First-principles data

crystal & space group & system & method & remark & electron affinity [eV] & experiment \\
\hline
trigonal In$_3$AlN$_3$P (11$\bar{2}$0) surface & #156 & 8.9 Å film & vdW-DF2 & - & 4.65 & - \\
orthorhombic InTiF$_5$ (010) surface & #44 & 4.5 Å film & DFT (PBEsol) & - & 5.00 & - \\
orthorhombic cesium peroxide (110) surface & #64 & 10.6 Å film & HSE06 hybrid DFT & - & 0.64 & - \\
AgCuAl2Se4 & I-42m & (100) surface, 14.0 Å film & MS0 & - & 4.85 & - \\
Li6S2Se & I4/mmm & (101) surface, 11.9 Å film & vdW-DF & - & 1.40 & - \\
monoclinic Ge$_3$S$_2$I$_2$ & #12 & nanosheet, 2 layers & DFT-LDA & - & 4.34 & - \\
hexagonal zirconium diselenide & #186 & nanosheet, 2 layers & DFT-LDA & doubtful & 5.53 & ZrSe2 (P-3m1): electron affinity = 5.02 eV ((001) face, photoemission threshold minus known band gap) \\
cubic KVCl$_6$ (110) surface & #216 & 17.0 Å film & DFT-LDA & - & 6.50 & - \\
orthorhombic barium magnesium fluoride (010) surface & #63 & 7.2 Å film & r²SCAN+SOC & - & 1.07 & - \\
chalcopyrite Ga$_{0.5}$Al$_{0.5}$As (110) surface & - & 10.0 Å film & HSE06 hybrid DFT & - & 4.18 & - \\
VNICl3 & P-1 & sheet, 1 layer & HLE17 & - & 7.02 & - \\
orthorhombic Ca$_3$InN$_3$ (001) surface & #63 & 10.0 Å film & r²SCAN+rVV10 & - & 3.11 & - \\